Calculated properties

BaPdZn2Sn in Imm2, at 2 GPa; DFT-r2SCAN; density of states within about 0.2 eV of the Fermi energy 0.354 states/eV per atom
ordered Ga$_{0.2}$Al$_{0.8}$N in No. 71, under an applied pressure of 9 GPa; DFT-PBEsol; min. optical phonon freq. at Γ (imag. as negative) 180.5 cm⁻¹; κ$_l$,avg (300 K) 38.55 W m⁻¹ K⁻¹; isotopically pure lattice thermal conductivity κ$_{pure}$ at room temperature, averaged over x, y and z 38.83 W m⁻¹ K⁻¹
As5 B1 Ga4 in No. 119, under uniaxial strain of -2% in the [100] direction; DFT-PBEsol; volume per atom 20 Å³ per atom
O1 Sc3 Zn1 in No. 176; DFT-r2SCAN; ΔH$_f$ -1.4 eV per atom
InAsO$_4$ (indium(III) arsenate) in No. 63; DFT (LDA); volume per atom 13 Å³ per atom
Hg2 Se3 Te1 Zn2 in No. 8; PET-OMAD-S (machine-learned potential); ΔH$_f$ -0.4 eV per atom
B1 scandium mononitride, under biaxial strain of +3% in the (110) plane, other dimensions fixed; PET-OMat-S (machine-learned potential); min. optical phonon freq. at Γ (imag. as negative) 181.9 cm⁻¹
rock-salt CdS in Fm-3m, +1% biaxial strain in the (001) plane; GW (G0W0@HSE06); calculated bandgap energy 1.3 eV [experiment: unstrained CdS (phase not stated): band gap 2.42 eV (direct, bulk)]
C2 N1 V3 in No. 71; HISS; bulk modulus 363 GPa
Sn2Bi2STe4 in R3m; DFT-r2SCAN (remark: doubtful); m$_e$* 0.22 m_0
ZnNiH3 in Pm-3m; MS1; ΔH$_f$ 0.3 eV per atom
Sn1 Ti1 Zn2 in No. 123; DFT-PBEsol; calculated bandgap energy 0.0 eV
Al2 Ge1 Ir2 in No. 164; DFT-PBEsol; single-crystal elastic constant C33 302.1 GPa; single-crystal elastic constant C44 87.72 GPa; Poisson's ratio (Voigt–Reuss–Hill average) 0.321; longitudinal sound speed in the polycrystalline material 5.225 km s⁻¹; isotropic aggregate V$_S$ 2.681 km s⁻¹; elastic Debye temperature θ$_D$ 358.4 K
Au1 Cs3 I2 in No. 139; DFT-HSE06; elastic Debye temperature θ$_D$ 86.59 K
TaV3Sn4 in Amm2; DFT-PBEsol; volume per atom 20 Å³ per atom
Cl6 Cs1 In1 Tl2 in No. 146, cell parameters taken from CsK$_2$InCl$_6$; DFT-PBEsol; min. optical phonon freq. at Γ (imag. as negative) 29.18 cm⁻¹
Hf3 S3 Se2 Te1 in No. 156; r²SCAN+D3(BJ); ΔH$_f$ -1.6 eV per atom
CaNi2SiAs in I4mm; r²SCAN+rVV10; ΔH$_f$ -0.7 eV per atom
Ba2TiMnSe6 in P-3m1; DFT-r2SCAN (remark: not the ground state); total magnetic moment per atom 0.3 μ_B/atom
Ag1 Al3 in No. 13; DFT-r2SCAN; density of states within about 0.2 eV of the Fermi energy 0.320 states/eV per atom
HgZnSSe in R3m; DFT-PBEsol; single-crystal elastic constant C33 108.6 GPa; single-crystal elastic constant C44 18.92 GPa; Poisson's ratio (Voigt–Reuss–Hill average) 0.347; longitudinal sound speed in the polycrystalline material 3.721 km s⁻¹; isotropic aggregate V$_S$ 1.800 km s⁻¹; elastic Debye temperature θ$_D$ 209.2 K
Al3 Ni1 Ta2 in No. 194, under an applied pressure of 10 GPa; PET-OMat-S (machine-learned potential); volume per atom 14 Å³ per atom
Cs2 F1 I3 V1 in No. 71; LDA+U; maximum spin magnetic moment on a single atom 2.702 μB
Ge1 Ir1 in No. 198; optB88-vdW; min. optical phonon freq. at Γ (imag. as negative) 73.73 cm⁻¹
MgNi3S4 in P-43m, +3% shear strain between [001] and [110]; PET-OMat-S (machine-learned potential); E$_{strained}$ − E$_{unstrained}$ 0.611 meV atom⁻¹; shear component of the stress tensor 0.385 GPa
BaCa in Fd-3m, on the lattice of BaSr; DFT-r2SCAN; density of states within about 0.2 eV of the Fermi energy 1.345 states/eV per atom; Drude plasma energy ħω_p averaged over directions 1.844 eV; orientationally averaged ρλ figure of merit 49.49 10⁻¹⁶ Ω m²
Mn1 Sn2 Te4 in No. 12; DFT-r2SCAN; average distance d$_{avg}$ from Sn to the 6 nearest atoms 3.112 Å
Hg1 Li1 Rb1 Te1 in No. 216; DD-RSH-CAM; calculated minimum direct band gap 1.987 eV
Ag1 B1 S2 in No. 15; rVV10; m$_e$* 0.81 m_0
B1 niobium(IV) carbide; MEAM (force field); volume per atom 12 Å³ per atom [experiment: volume 11.16 Å³/atom (diffraction)]
B1 N4 P1 Si1 in No. 146, under biaxial strain of +4.5% in the (10$\bar{1}$0) plane, other dimensions fixed; PBEsol+D3; calculated minimum direct band gap 4.024 eV
AgZn2GaTe4 in I-42m; DFT-HSE06; ΔH$_f$ -0.5 eV per atom